{"compound": "GaBP₂", "space_group": "P4̄m2, No. 115", "system": "pressurized to 5 GPa", "method": "GW (G0W0 from PBE)", "theoretical band gap [eV]": 1.0}
{"compound": "ordered In₀.₅Al₀.₅As₀.₅P₀.₅", "space_group": "Pmm2, No. 25", "system": "+2% uniaxial deformation along [100]", "method": "LAK", "theoretical band gap [eV]": 1.9}
{"compound": "HfMoS₄", "space_group": "P6̄m2, No. 187", "method": "DFT (LDA)", "theoretical band gap [eV]": 0.0}
{"compound": "ordered TiSi₀.₅Ge₀.₅O₄", "space_group": "Immm, No. 71", "method": "DFT-PBEsol", "theoretical band gap [eV]": 1.1}
{"compound": "ordered GeS₀.₅Se₀.₅", "space_group": "Pmn2₁, No. 31", "system": "under biaxial strain of +2.4% in the (010) plane, other dimensions fixed", "method": "rev-vdW-DF2", "theoretical band gap [eV]": 1.1, "experiment": "unstrained GeS0.5Se0.5 (alloy, Pnma): band gap 1.38 eV (polarised absorption and photoreflectance)"}
{"compound": "BiPO₄", "space_group": "Pbcn, No. 60", "method": "DFT-r2SCAN", "theoretical band gap [eV]": 3.8, "experiment": "BiPO4 (phase not stated): band gap 4.2 eV (approximate value)"}
{"compound": "AlGaO₃", "space_group": "R3c, No. 161", "system": "uniaxially strained by -3% along [0001], zero transverse strain", "method": "HSE06@PBE", "theoretical band gap [eV]": 5.5, "experiment": "AlGaO3 (alloy, R-3c): band gap 6.45 eV (film, XPS energy-loss onset)"}
{"compound": "TiSi₃C₄", "space_group": "P3m1, No. 156", "method": "GFN1-xTB (tight binding)", "theoretical band gap [eV]": 0.6}
{"compound": "ordered Ge₀.₅Sn₀.₅O₂", "space_group": "Cmmm, No. 65", "method": "PBE0", "theoretical band gap [eV]": 2.8}
{"compound": "SnSrS₃", "space_group": "P6₃mc, No. 186", "method": "DFT-PBE", "theoretical band gap [eV]": 0.2}
{"compound": "ordered YMg₁.₅Cd₂.₅", "space_group": "Amm2, No. 38", "method": "vdW-DF-C09", "theoretical band gap [eV]": 0.0}
{"compound": "V₂Nb₃N₅", "space_group": "C2/m, No. 12", "method": "DFT-PBE", "remark": "not the ground state", "theoretical band gap [eV]": 0.0}